Computed values

Compound & Symmetry & Case & experiment & Method & Remark & Result \\
\hline
YbTlSSe & R3m & - & - & PW91 & - & electronic DOS in a window of about ±0.2 eV centered on the Fermi energy 1.818 states/eV per atom; avg. Fermi velocity v$_F$ 1.063 10⁵ m/s \\
InYP$_2$ & P4/mmm, No. 123 & - & - & DFT-r2SCAN & - & mean atomic volume 22.3 Å3/atom \\
GaInGe & P6$_3$/mmc, No. 194 & - & - & r2SCAN+D3(BJ) & doubtful: it relaxed to a cell whose proportions differ from the given one's by over 8% & mean atomic volume 23.1 Å3/atom \\
Cd3CoS4 & Amm2 & - & - & PET-OMat-S (machine-learned potential) & - & mean atomic volume 24.0 Å3/atom \\
scheelite-type NaO$_4$I & - & +3% (001) biaxial strain & - & GW (G0W0 from PBE) & - & theoretical smallest valence-to-conduction band gap at the same k-point 4.450 eV \\
Ge$_3$Sn & Cm, No. 8 & - & - & GFN1-xTB (tight binding) & - & shear modulus (VRH average) 28.93 GPa; Hill-averaged Young's modulus 75.99 GPa; polycrystalline Poisson's ratio ν (Hill average) 0.313; Vickers hardness predicted by an empirical model 4.369 GPa; longitudinal sound velocity v$_l$ (polycrystalline) 4.463 km s⁻¹; transverse wave speed c$_T$ in a polycrystalline solid 2.327 km s⁻¹ \\
Sn$_4$ZrS$_{10}$ & P$\bar{3}$m1, No. 164 & +0.8% (0001) biaxial strain & - & PET-OMat-S+D3(BJ) (machine-learned potential) & - & mean atomic volume 22.6 Å3/atom \\
rock-salt PbSe & - & - & zone-centre TO phonon 44 cm⁻¹ (NaCl type, 77 K) & DFT-r2SCAN & without LO-TO splitting & highest-frequency Γ mode without LO–TO splitting 29 1/cm \\
Al$_2$GaInO$_6$ & R3, No. 146 & - & - & MACE-MPA-0 (machine-learned potential) & - & bulk modulus 192 GPa \\
Ti$_2$WHfSi$_4$ & Pm, No. 6 & uniaxially strained by +1% along [010] & - & DFT-PBEsol & - & mean atomic volume 14.9 Å3/atom \\
Mg$_{10}$GeBi & C2, No. 5 & +0.8% (001) biaxial strain & - & DFT (LDA) & - & mean atomic volume 21.8 Å3/atom \\
ReMoTe$_4$ & Cm, No. 8 & uniaxially strained by -0.5% along [010] & - & PBE+D3(BJ) & - & longest Re bond length in the first coordination shell 3.372 Å; average lateral strain 0.191 % \\
Zr4N4SO & Cm & - & - & SevenNet-0+D3(BJ) (machine-learned potential) & - & shear modulus (VRH average) 40.10 GPa; Hill-averaged Young's modulus 101.2 GPa; polycrystalline Poisson's ratio ν (Hill average) 0.262; longitudinal sound velocity v$_l$ (polycrystalline) 5.072 km s⁻¹; transverse wave speed c$_T$ in a polycrystalline solid 2.879 km s⁻¹; Debye characteristic temperature from elastic data 377.4 K \\
PbSnCSe & R3m & at 2 GPa & - & DFT-r2SCAN & - & cell parameter a 3.823 Å; c-axis lattice parameter 24.71 Å; crystal density 6.641 g/cm^3; mean NN distance 2.292 Å \\
Zr$_2$Ge$_2$PF & P4mm, No. 99 & - & - & PET-MAD-S 1.6 (machine-learned potential) & - & mean atomic volume 17.0 Å3/atom \\
Al$_5$P$_3$As$_2$ & R3m, No. 160 & - & - & r2SCAN+D4 & - & m$_e$* 0.32 m₀ \\
Zr$_2$LaKO$_6$ & I$\bar{4}$2m, No. 121 & +4.5% (100) biaxial strain & - & MACE-MPA-0 (machine-learned potential) & - & mean atomic volume 14.9 Å3/atom \\
Pb$_2$CGe & P6$_3$mc, No. 186 & uniaxially strained by +1.2% along [1$\bar{1}$00] & - & DFT-PBE & - & mean atomic volume 26.1 Å3/atom \\
HfSeS & P$\bar{3}$m1, No. 164 & -4.5% (0001) biaxial strain & - & PBE+D3(BJ) & - & mean in-plane stress (negative in compression) -7.693 GPa \\
NbCrCN & P3m1 & - & - & DFT-PBE & - & crystal density 7.290 g/cm^3; mean NN distance 2.103 Å; cell parameter a 2.854 Å; c-axis lattice parameter 5.519 Å; average distance from the Cr site to its 6 nearest neighbors 2.069 Å \\
TiCrCo2Sb2 & R3m & +1.5% uniaxial strain along [11-20] & - & DFT-PBEsol & - & magnetic moment 0.33 μB/atom \\
GaCuS$_2$ & P4/mmm, No. 123 & - & GaCuS2 (chalcopyrite, I-42d): highest zone-centre phonon 372 cm⁻¹ (Raman spectroscopy) & DFT-PBEsol & without LO-TO splitting & highest-frequency Γ mode without LO–TO splitting 319 1/cm \\
PbSiGe2 & R3m & on the lattice of SnSiGe2 & - & WC & - & electronic DOS in a window of about ±0.2 eV centered on the Fermi energy 0.131 states/eV per atom \\
KCsBrI & P4mm, No. 99 & - & - & WC & - & m$_e$* 0.36 m₀ \\